Simulation summary

Hg3Se2Br2 (C2/m, monoclinic)
functional: MS2
calculated bandgap: 1.75 eV
expt.: band gap 2.22 eV (direct)

cubic CaZrO3
functional: SCAN
calculated bandgap: 3.89 eV

RbAuI3 (C2/m, monoclinic), geometry: r2SCAN-rVV10
functional: LC-ωPBE
calculated bandgap: 4.51 eV
expt.: band gap 1.11 eV (distorted double perovskite, monoclinic, powder absorption spectroscopy)

cotunnite-type SrH2 (Pnma, orthorhombic)
functional: B3LYP
calculated bandgap: 4.87 eV

chalcopyrite-type ZnSnSb2
functional: r²SCAN+D4
calculated bandgap: 0.24 eV
expt.: band gap 0.4 eV (chalcopyrite, 298 K)

cubic La2O3 (Ia-3, cubic)
functional: HSE
calculated bandgap: 4.95 eV
expt.: La2O3 (C-form, Ia-3): optical gap 5.6 eV (film, onset of strong absorption, UV absorption edge)

K3Cu3Th2S7 (Cmcm, orthorhombic), at the r2SCAN geometry
functional: DD-RSH-CAM with spin-orbit coupling
calculated bandgap: 3.11 eV
expt.: optical gap 2.49 eV (at an unstated temperature, by optical spectroscopy)

skutterudite IrAs3
functional: HSE
calculated bandgap: 0.76 eV

Sn2P2Se6 (P21/c, monoclinic), geometry: r2SCAN-rVV10
functional: PBEsol-1/2
calculated bandgap: 2.08 eV
expt.: band gap 1.73 eV (single crystal)

cotunnite (PbCl2) (Pnma, orthorhombic)
functional: RPBE
calculated bandgap: 3.18 eV
expt.: band gap 4.86 eV (probably a direct gap, at an unstated temperature, from optical spectra, on microcrystals embedded in NaCl)

SbAs (R3m, rhombohedral)
functional: r²SCAN+D3
calculated bandgap: 0.00 eV
expt.: band gap 0 eV (metallic, no gap)

alpha-Zn3P2 (P42/nmc)
functional: B3LYP
calculated bandgap: 1.53 eV
expt.: band gap 1.5 eV (tetragonal, direct)